Computed values

In the lab, AgAlO2 (P63/mmc) at ambient pressure shows a volume of 11.09 Å³/atom (diffraction). With PET-OMat-S (machine-learned potential), we obtain for AgAlO<sub>2</sub> (R3m) (at 4.5 GPa) a cell volume per atom of 10.8 Å³ per atom.
Calculations on Gd<sub>3</sub>Pt<sub>2</sub>Ga<sub>9</sub> (Immm) with PBE+U yield a cell volume per atom of 19.1 Å³ per atom.
With DFT-PBE, we obtain for ZnCdSSe (Pm) a cell volume per atom of 24.7 Å³ per atom.
With PET-OMAD-S (machine-learned potential), we obtain for YSc<sub>2</sub>AlN<sub>4</sub> (I4/mmm) a cell volume per atom of 11.4 Å³ per atom.
Calculations on Co<sub>2</sub>PdPtCu<sub>4</sub> (P4mm) (at 15 GPa) with EAM (force field) yield a cell volume per atom of 11.3 Å³ per atom.
Measurements on SiO2 (C2221) find a volume of 15.08 Å³/atom (diffraction). Calculations on orthorhombic tridymite (SiO<sub>2</sub>) (C222<sub>1</sub>) with rigid-ion Morse (force field) yield a cell volume per atom of 15.2 Å³ per atom.
Measurements on ZnSe (F-43m) find a volume of 22.76 Å³/atom (diffraction). With LAK, we obtain for ZnSe (P6<sub>3</sub>/mmc) a cell volume per atom of 19.8 Å³ per atom.
With DFT-r2SCAN, we obtain for GaAlNP (R3m) (at 10 GPa) a cell volume per atom of 14.1 Å³ per atom.
In experiments on CuNbO3 (C2/m) at ambient pressure, the volume is 13.54 Å³/atom (diffraction). Calculations on CuNbO<sub>3</sub> (R-3c) (at 6 GPa) with DFT (LDA) yield a cell volume per atom of 10.4 Å³ per atom.
Calculations on ordered Sn<sub>0.3</sub>Ge<sub>0.7</sub> (Cm) with optB88-vdW yield a cell volume per atom of 27.9 Å³ per atom.
In experiments on Ta2O5 (Pmmm), the volume is 12.73 Å³/atom (diffraction). With DFT-r2SCAN, we obtain for Ta<sub>2</sub>O<sub>5</sub> (Cmmm) (started as P2/m) a cell volume per atom of 13.8 Å³ per atom.
With PBE+U, we obtain for CdMn2GeO5 (P4/nmm) a cell volume per atom of 13.2 Å³ per atom.
Calculations on Sc<sub>5</sub>In<sub>2</sub>N<sub>7</sub> (Immm) (-2.4% uniaxial strain along [100]) with PET-OMAD-S (machine-learned potential) yield a cell volume per atom of 11.4 Å³ per atom.
With DFT-PBE, we obtain for MoTiSi<sub>2</sub> (R-3m) a cell volume per atom of 16.0 Å³ per atom.
In the lab, unstrained SiC (P3m1) shows a volume of 10.35 Å³/atom (diffraction). With SevenNet-0 (machine-learned potential), we obtain for 21R-SiC (+1.5% uniaxial strain along [0001]) a cell volume per atom of 10.6 Å³ per atom.
In experiments on unstrained CaFCl (P4/nmm), the volume is 17.23 Å³/atom (diffraction). With PET-OMAD-S (machine-learned potential), we obtain for CaFCl (P63/mmc) (-1% biaxial strain in the (11-20) plane) a cell volume per atom of 17.5 Å³ per atom.
Calculations on AgCuAl (P3m1) with EAM (force field) yield a cell volume per atom of 15.4 Å³ per atom.
With GFN1-xTB (tight binding), we obtain for Al<sub>5</sub>P<sub>2</sub>As<sub>2</sub>Sb (I-4m2) a cell volume per atom of 22.1 Å³ per atom.
With DFT-PBEsol, we obtain for KLaZrNbO<sub>6</sub> (F-43m) (at 2.5 GPa) a cell volume per atom of 13.2 Å³ per atom.
With DFT (LDA), we obtain for Cs2Te (Fm-3m) a cell volume per atom of 53.0 Å³ per atom.
As measured, unstrained ZnTe (F-43m) has a volume of 28.08 Å³/atom (diffraction). With DFT (LDA), we obtain for ZnTe (F-43m) (+3.6% biaxial strain in the (001) plane) a cell volume per atom of 27.5 Å³ per atom.
Measurements on unstrained MoN (P63mc) find a volume of 10.01 Å³/atom (diffraction). Calculations on NiAs-type MoN (P63/mmc) (-2% uniaxial strain along [1-100]) with DFT (LDA) yield a cell volume per atom of 9.6 Å³ per atom.
Calculations on Li4CuCoO4 (P2/m) (+0.5% biaxial strain in the (001) plane) with DFT-PBE yield a cell volume per atom of 9.6 Å³ per atom.
Calculations on Li2CoMn3O8 (R3m) (-0.5% biaxial strain in the (0001) plane) with SevenNet-0 (machine-learned potential) yield a cell volume per atom of 10.2 Å³ per atom.
With MACE-MPA-0 (machine-learned potential), we obtain for PbCNi<sub>3</sub> (Pm-3m) a cell volume per atom of 12.3 Å³ per atom.
With SevenNet-0 (machine-learned potential), we obtain for IrCo<sub>5</sub> (Amm2) (at 3 GPa) a cell volume per atom of 11.3 Å³ per atom.
With DFT-PBE, we obtain for MgGePBi (R3m) a cell volume per atom of 26.5 Å³ per atom.
With DFT-PBE, we obtain for Na<sub>3</sub>H<sub>6</sub>VO<sub>7</sub> (R3) a cell volume per atom of 9.8 Å³ per atom.
Calculations on Sr<sub>2</sub>TiMnO<sub>6</sub> (P4/mmm) with DFT-PBEsol yield a cell volume per atom of 11.3 Å³ per atom.
Calculations on ordered Hf<sub>0.5</sub>Zr<sub>0.5</sub>O<sub>2</sub> (R-3m) with DFT-PBEsol yield a cell volume per atom of 10.7 Å³ per atom.
Calculations on HfWTe8 (P422) with DFT-PBE yield a cell volume per atom of 30.6 Å³ per atom.
Calculations on K<sub>4</sub>CdP<sub>2</sub> (R-3m) with MACE-MPA-0 (machine-learned potential) yield a cell volume per atom of 35.8 Å³ per atom.